Computed values

r2SCAN+D3(BJ) run on β-GaS [P63/mmc] (remark: doubtful) finished: lattice thermal conductivity κL along c at room temperature = 1.970 W/mK [lab value: thermal conductivity 10 W/(m K) (single crystal, in the basal plane, 295 K, steady-state heat flow)]
DFT-HSE06 run on orthorhombic Sc4As3Se [Cmmm] finished: V/N = 20.3 Å³ per atom
DFT-HSE06 run on monoclinic GdNbO4 [P2/c] finished: V/N = 12.6 Å³ per atom
DFT-HSE06 run on tetragonal Ta3NbMo2 [P4/mmm] finished: formation enthalpy = -0.14 eV/atom